compound  symmetry  case  measured  theory  remark  result
SrCa  Pmma  -  -  RPBE  doubtful: it includes the strain energy of another functional's geometry  energy of mixing from Sr and Ca in the P63/mmc structure 12.38 meV/atom
Ga3ZnAg8Li4  Pm-3m  -  -  DFT (PBE)  doubtful: it includes the strain energy of another functional's geometry  formation energy -0.21 eV per atom
β-GaS  -  atomically thin sheet, 1 layer  GaS (P63/mmc): ionisation energy = 6.5 eV (ultraviolet photoemission in ultrahigh vacuum)  DFT-LDA  -  ionization potential 6.49 eV
wurtzite GaAs  -  (10-10) surface, 7.0 Å film  GaAs (F-43m): electron affinity = 4.07 eV (300 K)  PBE0@PBE  -  electron affinity 3.29 eV